C8H6N2O4 (C2221): theory against experiment

Volume: expt.: 9.83 Å³/atom (294 K, diffraction) | calculated: r2SCAN+rVV10 9.31 Å³/atom